Simulation summary

crystal & space group & system & method & remark & V/N [Å^3/atom] & measured \\
\hline
Y$_2$MoN$_2$O$_2$ & P$\bar{6}$m2 & at 2.5 GPa & DFT (PBE) & - & 13.6 & - \\
Cd$_2$SeTe & P$\bar{4}$m2 & +3% biaxial strain in the (001) plane & Stillinger-Weber (force field) & - & 31.7 & - \\
ScAlO3 & R-3c & at 10 GPa & DFT (PBEsol) & - & 9.0 & ScAlO3 (Pnma) at ambient pressure: volume 9.30 Å³/atom (diffraction) \\
MoSiC$_2$ & P3m1 & at 8 GPa & PET-OMAD-S (machine-learned potential) & - & 11.0 & - \\
Cd$_2$ZnSe$_3$ & I$\bar{4}$m2 & - & PBE+D3(BJ) & - & 26.8 & - \\
Cs2NaYCl6 & Fm-3m & - & DFT (PBEsol) & - & 30.1 & volume 30.97 Å³/atom (diffraction) \\
TaNbRu$_6$ & P4/mmm & -1.5% uniaxial strain along [100] & DFT (PBEsol) & - & 14.2 & - \\
Ta$_2$Nb$_2$V$_3$N$_7$ & C2/m & -1.2% biaxial strain in the (001) plane & DFT (PBEsol) & - & 9.6 & - \\
Rb$_4$PtPdC$_4$ & P$\bar{3}$m1 & +3% biaxial strain in the (0001) plane & revPBE & - & 29.9 & - \\
Ag$_2$Co$_2$TeO$_6$ & C2/m & - & PBE+U & - & 14.5 & - \\
HfSiC$_2$ & P3m1 & P3m1 order with 25% unlike pairs & DFT (PBE) & - & 13.3 & - \\
CaCo$_2$SnO$_6$ & R32 & - & MACE-MPA-0 (machine-learned potential) & - & 10.7 & - \\
TlSbPF & R3m & -0.75% uniaxial strain along [1-100] & rev-vdW-DF2 & - & 23.8 & - \\
CaMnO3 & Pm-3m & - & DFT (LDA) & not the ground state & 10.0 & - \\
ScP$_2$S$_4$I & P4/mmm & - & PET-MAD-S 1.6 (machine-learned potential) & - & 24.5 & - \\
InGa$_3$Sb$_4$ & P3m1 & +1.5% biaxial strain in the (0001) plane & DFT (PBE) & - & 32.7 & - \\
HgZn3S2Se2 & Pmm2 & - & DFT (PBEsol) & - & 22.2 & - \\
RuCoIr$_2$Si$_8$ & P2/m & at 2.5 GPa & DFT (PBE) & - & 14.6 & - \\
PbAl2SnO6 & R32 & - & DFT (PBEsol) & - & 10.6 & - \\
marcasite-type cobalt diantimonide & - & +1% uniaxial strain along [010] & PET-MAD-S 1.6 (machine-learned potential) & - & 20.3 & - \\
MoP (molybdenum phosphide) & P$\bar{6}$m2 & -0.75% biaxial strain in the (0001) plane & CHGNet 0.3.0 (machine-learned potential) & - & 14.5 & unstrained MoP (P-6m2): volume 14.35 Å³/atom (diffraction) \\
B2 LiMg & Pm-3m & - & DFT (PBEsol) & - & 19.9 & - \\
Ta$_2$Nb$_2$AsP$_3$ & Cm & +2.4% biaxial strain in the (010) plane & optB88-vdW & - & 17.1 & - \\
Ga$_2$AlSb$_3$ & I$\bar{4}$m2 & - & DFT (LDA) & - & 28.3 & - \\
MgZnSiO$_4$ & Imma & -1.2% uniaxial strain along [010] & rigid-ion Morse (force field) & - & 9.5 & - \\
Mo$_2$S$_3$Te & P3m1 & -4.5% biaxial strain in the (0001) plane & PBE+D3(BJ) & - & 17.4 & - \\
W$_2$TiVS$_8$ & Pmm2 & - & PBE+D3(BJ) & - & 17.4 & - \\
NiSi (nickel monosilicide) & Pmmn & - & DFT (r2SCAN) & - & 11.3 & NiSi (Pnma): volume 12.10 Å³/atom (diffraction) \\
MgZnO$_2$ & P3m1 & - & PBEsol+U & - & 11.5 & - \\
HfTi$_2$CN$_2$ & P$\bar{3}$m1 & - & DFT (r2SCAN) & - & 10.5 & - \\
HfTiNb$_2$C$_2$N$_2$ & P3m1 & +1% uniaxial strain along [11-20] & AM05 & - & 10.8 & - \\
BaPbSn$_2$O$_6$ & Pmm2 & - & SevenNet-l3i5 (machine-learned potential) & - & 14.5 & - \\